hcp magnesium by r²SCAN → volume 22.6 Å3/atom; vs observed: volume 23.79 Å³/atom (diffraction)